{"formula": "ZnBe2Si3N6", "sg": "Cm, no. 8", "xc": "AFQMC on the volume (with the RPA's size correction)", "AFQMC equilibrium volume [Å³ per atom]": 9.06, "ΔV/V (AFQMC − DFT) [%]": 0.4, "B_0 (AFQMC) [GPa]": 226}
{"formula": "double perovskite Ba2InNbO6", "xc": "AFQMC on the volume (with the RPA's size correction)", "AFQMC equilibrium volume [Å³ per atom]": 14.16, "ΔV/V (AFQMC − DFT) [%]": -1.2, "B_0 (AFQMC) [GPa]": 165}
{"formula": "ZnBe3P2N6", "sg": "P1, no. 1", "xc": "AFQMC on the volume (with the RPA's size correction)", "AFQMC equilibrium volume [Å³ per atom]": 8.48, "ΔV/V (AFQMC − DFT) [%]": 0.4, "B_0 (AFQMC) [GPa]": 210}
{"formula": "Be2SiO4", "sg": "I-42d, no. 122", "xc": "AFQMC on the volume (with the RPA's size correction)", "AFQMC equilibrium volume [Å³ per atom]": 8.16, "ΔV/V (AFQMC − DFT) [%]": 0.7, "B_0 (AFQMC) [GPa]": 201, "observed": "Be2SiO4 (R-3): volume = 8.85 Å³/atom (diffraction), bulk modulus = 212.8 GPa (isotropic average of measured elastic constants)"}
{"formula": "YScAl2O6", "sg": "Pmc21", "xc": "AFQMC on the volume (with the RPA's size correction)", "AFQMC equilibrium volume [Å³ per atom]": 9.78, "ΔV/V (AFQMC − DFT) [%]": 0.2, "B_0 (AFQMC) [GPa]": 220}
{"formula": "KSbF6", "sg": "Fm-3m, no. 225", "xc": "AFQMC on the volume (with the RPA's size correction)", "AFQMC equilibrium volume [Å³ per atom]": 22.66, "ΔV/V (AFQMC − DFT) [%]": -2.2}
{"formula": "BeWN2", "sg": "R3m", "xc": "AFQMC on the volume (with the RPA's size correction and r²SCAN's curve)", "AFQMC equilibrium volume [Å³ per atom]": 8.83, "B_0 (AFQMC) [GPa]": 307}
{"formula": "FrK2As", "sg": "P-3m1, no. 164", "xc": "AFQMC on the volume (with the RPA's size correction)", "AFQMC equilibrium volume [Å³ per atom]": 40.79, "ΔV/V (AFQMC − DFT) [%]": -3.5}
{"formula": "NaRa4B3N6", "sg": "Im-3m, no. 229", "xc": "AFQMC on the volume (with the RPA's size correction)", "AFQMC equilibrium volume [Å³ per atom]": 18.92, "ΔV/V (AFQMC − DFT) [%]": -0.7, "B_0 (AFQMC) [GPa]": 62}
{"formula": "ScAsO4", "sg": "I41/a, no. 88", "xc": "AFQMC on the volume (with the RPA's size correction)", "AFQMC equilibrium volume [Å³ per atom]": 10.24, "ΔV/V (AFQMC − DFT) [%]": -0.8, "B_0 (AFQMC) [GPa]": 176}
{"formula": "SrCd2O3", "sg": "Immm, no. 71", "xc": "AFQMC on the volume (with the RPA's size correction)", "AFQMC equilibrium volume [Å³ per atom]": 14.15, "ΔV/V (AFQMC − DFT) [%]": -0.9, "B_0 (AFQMC) [GPa]": 129}
{"formula": "SrI2", "sg": "P42/mnm", "xc": "AFQMC on the volume (with the RPA's size correction)", "AFQMC equilibrium volume [Å³ per atom]": 47.63, "ΔV/V (AFQMC − DFT) [%]": -3.2, "B_0 (AFQMC) [GPa]": 20, "observed": "SrI2 (Pbca): volume = 41.18 Å³/atom (diffraction)"}
{"formula": "NaSbF6", "sg": "Fm-3m", "xc": "AFQMC on the volume (with the RPA's size correction)", "AFQMC equilibrium volume [Å³ per atom]": 17.71, "ΔV/V (AFQMC − DFT) [%]": -1.4, "B_0 (AFQMC) [GPa]": 28, "observed": "volume = 17.13 Å³/atom (diffraction)"}
{"formula": "AuInO2", "sg": "R-3m, no. 166", "xc": "AFQMC on the volume (with the RPA's size correction)", "AFQMC equilibrium volume [Å³ per atom]": 14.67, "ΔV/V (AFQMC − DFT) [%]": -0.5, "B_0 (AFQMC) [GPa]": 131}
{"formula": "Be2Sb2O7", "sg": "P-1, no. 2", "xc": "AFQMC on the volume (with the RPA's size correction)", "AFQMC equilibrium volume [Å³ per atom]": 10.21, "ΔV/V (AFQMC − DFT) [%]": -1.3, "B_0 (AFQMC) [GPa]": 167}
{"formula": "Ag2BiIO6", "sg": "R-3, no. 148", "xc": "AFQMC on the volume (with the RPA's size correction)", "AFQMC equilibrium volume [Å³ per atom]": 13.47, "ΔV/V (AFQMC − DFT) [%]": 0.5, "B_0 (AFQMC) [GPa]": 128}
{"formula": "Th2ScP2ON", "sg": "R3m", "xc": "AFQMC on the volume (with the RPA's size correction)", "AFQMC equilibrium volume [Å³ per atom]": 19.19, "ΔV/V (AFQMC − DFT) [%]": -0.8, "B_0 (AFQMC) [GPa]": 131}
{"formula": "LuAlB2O6", "sg": "C2/c, no. 15", "xc": "AFQMC on the volume (with the RPA's size correction)", "AFQMC equilibrium volume [Å³ per atom]": 8.50, "ΔV/V (AFQMC − DFT) [%]": 0.6, "B_0 (AFQMC) [GPa]": 234}
{"formula": "zavaritskite (BiOF)", "sg": "P4/nmm", "xc": "AFQMC on the volume (with the RPA's size correction)", "AFQMC equilibrium volume [Å³ per atom]": 15.06, "ΔV/V (AFQMC − DFT) [%]": -1.0, "B_0 (AFQMC) [GPa]": 127, "observed": "volume = 14.57 Å³/atom (diffraction)"}
{"formula": "Ba2CeZrO6", "sg": "R-3, no. 148", "xc": "AFQMC on the volume (with the RPA's size correction)", "AFQMC equilibrium volume [Å³ per atom]": 15.87, "ΔV/V (AFQMC − DFT) [%]": -0.9, "B_0 (AFQMC) [GPa]": 140}
{"formula": "ordered Mg0.25Zn0.75O", "sg": "I4/mmm, no. 139", "xc": "AFQMC on the volume (with the RPA's size correction)", "AFQMC equilibrium volume [Å³ per atom]": 9.70, "ΔV/V (AFQMC − DFT) [%]": 0.8, "B_0 (AFQMC) [GPa]": 168}
{"formula": "Be3Zn3P4", "sg": "Pm, no. 6", "xc": "AFQMC on the volume (with the RPA's size correction)", "AFQMC equilibrium volume [Å³ per atom]": 16.12, "ΔV/V (AFQMC − DFT) [%]": 0.8, "B_0 (AFQMC) [GPa]": 79}
{"formula": "Zn4O2NF", "sg": "I-4, no. 82", "xc": "AFQMC on the volume (with the RPA's size correction)", "AFQMC equilibrium volume [Å³ per atom]": 12.54, "ΔV/V (AFQMC − DFT) [%]": 1.0, "B_0 (AFQMC) [GPa]": 126}